Calculated properties

formula & symmetry & system & theory & remark & magnetic moment per atom [μB/atom] & observed \\
\hline
AlCo$_{3}$ & P-3m1 & [11-20] axis strained uniaxially by -3% & rev-vdW-DF2 & - & 0.00 & - \\
GdS$_{6}$Tl$_{9}$ & I4/m & - & PBE+U & - & 0.44 & - \\
rhombohedral bismuth ferrite & - & (0001)-plane biaxial strain: -0.75% & HSE06 & - & 0.00 & BiFeO3 (perovskite): saturation moment per atom = 0.01 μB (in a saturating field, 5 K, weak ferromagnetism of canted antiferromagnet, epitaxial film, SQUID magnetometry) \\
Ca2RuNbO6 & I4/m & on the lattice of Sr2RuNbO6 & PBE & - & 0.10 & - \\
Fe3O4 & F-43m & - & r2SCAN & - & 1.29 & Fe3O4 (inverse spinel, Fd-3m): saturation moment per atom = 0.583 μB \\
MnTe$_{2}$Zn & R-3m & [0001] axis strained uniaxially by +2.4% & PBEsol & - & 0.92 & - \\
rhombohedral Bi$_2$RuAlO$_6$ & R3 & fixed Bi$_2$RuFeO$_6$ cell & PBE+U & - & 0.09 & - \\
MnNNb & I-4m2 & - & PBE & - & 0.87 & - \\
Co$_{11}$Rh & Pmm2 & under 5 GPa & PBEsol & - & 1.48 & - \\
manganese(II) chloride & C2/m & [010], [100] shear strain component = +3% & rev-vdW-DF2 & - & 0.00 & - \\
Mn$_{2}$O$_{5}$Sr$_{2}$ & Pbam & FM & PBEsol+U & - & 0.89 & - \\
AlCrN$_{2}$Ti$_{4}$ & P-6m2 & [0001] axis strained uniaxially by +1% & r2SCAN & - & 0.36 & - \\
PtV$_{3}$Zn$_{8}$ & P4/mmm & - & PBEsol & not the ground state & 0.03 & - \\
LiVP3O10H & C2 & - & HSEsol & - & 0.12 & - \\
CaSrRu2O6 & Fm-3m & - & PBEsol & - & 0.33 & - \\
FeGeSc & P-62m & FM & PBEsol & - & 0.61 & - \\
FeNa$_{2}$O$_{3}$ & Cmc2$_{1}$ & - & LDA+U & - & 0.00 & - \\
Mn$_{6}$NbO$_{12}$ & R-3 & - & r2SCAN & - & 1.21 & - \\
AlMn$_{2}$SbY$_{2}$ & Amm2 & - & r2SCAN & - & 1.24 & - \\
Co$_{3}$GeS$_{2}$Sn & R-3m & (0001)-plane biaxial strain: -0.5% & PBEsol & - & 0.05 & - \\
Sc2Fe17C3 & R-3m & -1.2% uniaxial strain along [0001] & PBEsol & - & 1.28 & - \\
BiTe$_{4}$V & P-6m2 & - & r²SCAN+rVV10 & - & 0.19 & - \\
Cr$_{2}$O$_{6}$RbY & P4/mmm & AFM, alternating (001) planes & PBE & - & 0.00 & - \\
FeNiSSe & Pmm2 & - & rev-vdW-DF2 & - & 0.00 & - \\
CoMnMoSc & P4mm & - & r2SCAN & - & 0.74 & - \\
Co$_{5}$Rh & Pmm2 & - & optB88-vdW & - & 1.45 & - \\
C$_{2}$GeMn$_{6}$Sn & P4/mmm & - & PW91 & - & 0.63 & MnSn0.166667Ge0.166667C0.333333 (alloy, Pm-3m): saturation moment per atom = 0.144 μB (1.8 K, isothermal magnetization M(H)) \\
AlGaNd$_{2}$O$_{6}$ & R-3 & (0001)-plane biaxial strain: +3% & PBEsol & - & 0.60 & - \\
S$_{8}$Sn$_{3}$V & - & sheet, ε$_{biax}$ = +1.5% in plane & PBE & doubtful: the cells may be in different spin or electronic states, so their differences needn't come from the stated change & 0.08 & - \\
Mn3PtNi8 & P4/mmm & - & PBE & - & 1.23 & - \\
S$_{7}$SeVW$_{3}$ & P3m1 & (0001)-plane biaxial strain: -1% & PBE & - & 0.07 & - \\
CsVBr3 & P63/mmc & +1.5% biaxial strain in the (10-10) plane & r2SCAN & not the ground state & 0.60 & - \\